DFT results

compound	space group	case	method	remark	result	measured
intermetallic Pt₄Cu₅	I4/mmm	(001) face, 3.8-Å-thick slab	GAM	-	density of electronic states g(E) within roughly 0.2 eV on either side of the Fermi level 0.831 states/eV per atom	-
BaBF5	Pmn21	Ge substituting for B, 1 in 4	PBEsol0	-	total magnetization of the cell 1 μB; largest local spin magnetic moment μ_spin 0.398 μB	-
UNI	P4/nmm	-	HSE06+D3(BJ)	-	magnetic moment 0.67 μ_B/atom	-
niobium tungsten titanium carbide (NbWTi₂C₄)	C2/m	-	PBEsol	-	atomic volume 10.2 Å3/atom	-
beta-HgS	F-43m	Ag substituting for Hg, 1 in 27	PBEsol	-	substitution energy 0.74 eV	-
ordered CuI₂Br₀.₅Cl₀.₅	Pm	-	HSE06	-	theoretical VBM–CBM gap 1.45 eV	-
Ba3Au	R-3m	(11-20) surface, 13.8 Å film	r2SCAN+D4+SOC	-	electron work function 2.37 eV	-
mercury tin sulfide (HgSnS)	P2₁/m	(010) face, 11.9-Å-thick slab	rMS-RPBEl	-	electron affinity χ 3.98 eV	-
ZrWN2	P-6	-	PET-MAD-S 1.6 (machine-learned potential)	-	atomic volume 11.8 Å3/atom	-
CaZnAsCl	-	Te_Cl in a sheet, sublattice concentration 1/8	LDA	doubtful	electron work function 5.21 eV	-
intermetallic MnCo₂	Fd-3m	Cr_Mn, sublattice concentration 1/8	MVS	-	density of electronic states g(E) within roughly 0.4 eV on either side of the Fermi level 0.792 states/eV per atom; spin polarization near the Fermi level -59.17 %; total magnetization of the cell 58.02 μB; largest local spin magnetic moment μ_spin 3.625 μB	-
intermetallic V₄Mo₅	I4/mmm	(110) face, 6.5-Å-thick slab	PBEsol	-	theoretical VBM–CBM gap 0.00 eV	-
intermetallic MgSc₂Pd₃	P-3m1	(10-10) face, 11.9-Å-thick slab	r²SCAN	-	electron work function 3.57 eV	-
TaNO	C2/m	Re substituting for Ta (next to 3 N and 3 O), 1 in 12	HISS	doubtful	theoretical largest energy gap near the Fermi level 1.939 eV	undoped TaNO (C2/m): band gap 2.03 eV (powder, optical)
Cd8S3Se5	P3m1	neutral Se vacancy (site 1 of 5), 48-atom cell, from the pure elements	PET-OMAD-S+D3(BJ) (machine-learned potential)	-	energy of formation 2.43 eV	-
intermetallic TaWMo₃	I4mm	-	AM05	-	density of electronic states g(E) within roughly 0.4 eV on either side of the Fermi level 0.444 states/eV per atom	-
intermetallic Au₄Hf₂ZrSn₄	I-42m	neutral Auᵢ, 33 atoms per supercell, pure elements as reference	r²SCAN	-	energy of formation 0.58 eV	-
Mn3Ge2	R-3m	(10-11) surface, 8.4 Å film	PBEsol+DMFT	-	long-time d-shell moment in the paramagnet (maximum over sites) 2.000 μB; max. instantaneous d moment 2.718 μB; quasi-particle mass in units of the bare band mass 2.962	-
intermetallic CrCo₄Rh₄	Cm	-	MACE-MPA-0 (machine-learned potential)	-	Voigt–Reuss–Hill shear modulus 116.2 GPa; modulus of elasticity (Hill average) 295.5 GPa; ω_max(Γ) of the simulation cell 216.3 cm^-1; mixing enthalpy with respect to I4/mmm CrRh₈ and I4/mmm CrCo₈ 49.24 meV/atom; Poisson's ratio (Voigt–Reuss–Hill average) 0.271; polycrystalline longitudinal sound velocity 6.030 km s⁻¹	-
ordered ZrS₁.₇₅Se₀.₂₅	Cm	2D sheet, 1 ML	r2SCAN+D3(BJ)	-	cleaving energy 0.34 J/m2	-
Zn₂BiSbN₄	Pmn2₁	-	MACE-MPA-0+D3(BJ) (machine-learned potential)	-	formation energy from the elements 0.17 eV/atom	-
intermetallic Nb₄Au	C2/m	(001) face, 5.4-Å-thick slab	r²SCAN	-	average distance from each atom to its closest neighbor 2.618 angstrom; separation of the film's two opposite outermost atomic planes 4.043 angstrom; shortest interatomic distance d_min 2.569 angstrom	-
hafnium platinum sulfide (Hf₃PtS₈)	P2/m	2D sheet, 1 ML	rVV10	-	electron affinity χ 5.22 eV	-
intermetallic NbCo₂	Fd-3m	In_Nb, sublattice concentration 1/8	HSE06	doubtful: it includes the strain energy of another functional's geometry	substitution energy -10.08 eV	-